Computed values

Formula & Symmetry & Case & Theory & Remark & Result & measured \\
\hline
orpiment (diarsenic trisulfide) & - & Te replacing S ($\mathrm{Te_{S}}$) (site 1 of 3), substituted fraction x = 1/24 & HSE06+D3(BJ) & - & calculated largest spacing between adjacent energy levels near the Fermi level 2.581 eV; calculated energy of the lowest unoccupied state relative to the highest occupied state 2.581 eV & undoped As2S3 (monoclinic, P21/c): band gap = 2.5 eV \\
monoclinic AsBeGeP & Cc & - & HSE06 hybrid DFT & - & calculated largest spacing between adjacent energy levels near the Fermi level 1.414 eV; calculated energy of the lowest unoccupied state relative to the highest occupied state 1.414 eV & - \\
two-layer pseudowollastonite (monocalcium silicate) & - & Lu replacing Ca ($\mathrm{Lu_{Ca}}$) (site 2 of 2), substituted fraction x = 1/6 & r2SCAN+D3(BJ) & - & calculated largest spacing between adjacent energy levels near the Fermi level 5.275 eV; calculated energy of the lowest unoccupied state relative to the highest occupied state 0.000 eV & - \\
InGa7Te2Se6 & P1 & S substituting for Te (next to 1 Ga and 2 In), 1 in 4 & HSE06+D3(BJ) & - & calculated largest spacing between adjacent energy levels near the Fermi level 1.168 eV; calculated energy of the lowest unoccupied state relative to the highest occupied state 1.168 eV & - \\
MgC2 & P42/mnm & Ta substituting for Mg, 1 in 16 & DFT-LDA & - & calculated largest spacing between adjacent energy levels near the Fermi level 1.491 eV; calculated energy of the lowest unoccupied state relative to the highest occupied state 0.090 eV & - \\
open-framework elemental silicon (Si24) & - & substitutional Li atom ($\mathrm{Li_{Si}}$) (site 2 of 3), substituted fraction x = 1/36 & HSE06 hybrid DFT & - & calculated largest spacing between adjacent energy levels near the Fermi level 0.209 eV; calculated energy of the lowest unoccupied state relative to the highest occupied state 0.000 eV & undoped Si (Si24, orthorhombic, Cmcm): band gap = 1.3 eV (direct, approximate value) \\
rhombohedral Bi$_2$NiO$_6$Pt & R3 & neutral O vacancy defect ($\mathrm{Vac_{O}}$) (2-fold site), cell size N$_{atoms}$ = 30 & r2SCAN meta-GGA & - & calculated largest spacing between adjacent energy levels near the Fermi level 1.027 eV; calculated energy of the lowest unoccupied state relative to the highest occupied state 1.027 eV & - \\
tetragonal lanthanum orthovanadate & I4$_1$/amd & H replacing O ($\mathrm{H_{O}}$), 12.5% H doping & vdW-DF-C09 & doubtful & calculated largest spacing between adjacent energy levels near the Fermi level 2.880 eV & undoped LaVO4 (monoclinic monazite, P21/c): band gap = 3.5 eV (powder) \\
trigonal CrNaSe$_2$ & P$\bar{3}$m1 & Co replacing Cr ($\mathrm{Co_{Cr}}$), substituted fraction x = 1/9 & r2SCAN0 & - & calculated largest spacing between adjacent energy levels near the Fermi level 1.925 eV; calculated energy of the lowest unoccupied state relative to the highest occupied state 1.925 eV; cell spin magnetic moment 24 Bohr magnetons; maximum site-projected spin moment 3.176 Bohr magnetons & - \\
triclinic As$_2$ClCu$_2$F$_9$ & P1 & well-separated dopants & HSE06+D3(BJ) & not the ground state; doubtful & calculated largest spacing between adjacent energy levels near the Fermi level 3.918 eV & - \\
monoclinic Hf$_2$S$_8$SnV & P2/m & neutral S vacancy defect ($\mathrm{Va_{S}}$) (next to 1 Hf and 2 V), cell size N$_{atoms}$ = 36 & r2SCANh & - & calculated largest spacing between adjacent energy levels near the Fermi level 1.080 eV; calculated energy of the lowest unoccupied state relative to the highest occupied state 1.080 eV; cell spin magnetic moment 5 Bohr magnetons; maximum site-projected spin moment 2.072 Bohr magnetons & - \\
chalcopyrite GaAlAs2 & I-42d & - & WC & - & calculated largest spacing between adjacent energy levels near the Fermi level 1.171 eV; calculated energy of the lowest unoccupied state relative to the highest occupied state 1.171 eV & - \\
trigonal K$_3$V$_5$O$_{14}$ (potassium pentavanadate) & P31m & S replacing O ($\mathrm{S_{O}}$) (site 1 of 4), substituted fraction x = 1/28 & evGW@r2SCAN & - & calculated largest spacing between adjacent energy levels near the Fermi level 4.754 eV; calculated energy of the lowest unoccupied state relative to the highest occupied state 4.754 eV & - \\
monoclinic BeP$_2$ (beryllium diphosphide) & C2/c & - & AM05 & - & calculated largest spacing between adjacent energy levels near the Fermi level 0.781 eV; calculated energy of the lowest unoccupied state relative to the highest occupied state 0.781 eV & - \\
wolframite-type scandium orthotantalate & P2/c & Pd replacing Sc ($\mathrm{Pd_{Sc}}$), substituted fraction x = 1/4 & DD-r2SCANH & doubtful & calculated largest spacing between adjacent energy levels near the Fermi level 1.950 eV & - \\
triclinic Co$_2$B$_2$O$_5$ (cobalt pyroborate) & P$\bar{1}$ & - & HSE06 hybrid DFT & - & calculated largest spacing between adjacent energy levels near the Fermi level 4.467 eV; calculated energy of the lowest unoccupied state relative to the highest occupied state 4.467 eV; maximum site-projected spin moment 2.706 Bohr magnetons & - \\